{"compound": "Cu4MoO5", "space_group": "I4, tetragonal", "method": "r²SCAN", "cell volume per atom [Å^3/atom]": 13.0}
{"compound": "BiCo2GaO5", "space_group": "P21/c", "method": "r2SCAN+U+rVV10", "cell volume per atom [Å^3/atom]": 13.0}
{"compound": "CdAlSbSe", "space_group": "Pca21", "method": "r2SCAN+rVV10", "cell volume per atom [Å^3/atom]": 28.5}
{"compound": "CaZnSnN2", "space_group": "Pbcn, orthorhombic", "method": "r²SCAN", "cell volume per atom [Å^3/atom]": 14.7}
{"compound": "Ba4Sm4Zn2Ni2Mn2Fe2O21", "space_group": "P-4m2", "method": "r²SCAN", "cell volume per atom [Å^3/atom]": 12.6}
{"compound": "CoRh2", "space_group": "Immm", "method": "r²SCAN", "cell volume per atom [Å^3/atom]": 13.2}
{"compound": "Ti15CrC16", "space_group": "Im-3m, cubic", "method": "r²SCAN", "cell volume per atom [Å^3/atom]": 10.1}
{"compound": "Na2SrGe", "space_group": "Fm-3m, cubic", "method": "r2SCANh", "cell volume per atom [Å^3/atom]": 25.6}
{"compound": "Ba8Se5S2", "space_group": "I4/mmm", "method": "r2SCANh", "cell volume per atom [Å^3/atom]": 38.0}
{"compound": "Zr2Nb6Mn9Si2", "space_group": "P-6m2", "system": "no spin", "method": "r²SCAN", "cell volume per atom [Å^3/atom]": 14.1}
{"compound": "ZnNiGeO4", "space_group": "Imma, orthorhombic", "method": "r2SCAN+U", "cell volume per atom [Å^3/atom]": 10.2}
{"compound": "NaMnAs", "space_group": "P4/nmm", "lab value": "volume = 20.87 Å³/atom (diffraction)", "method": "r²SCAN", "cell volume per atom [Å^3/atom]": 20.4}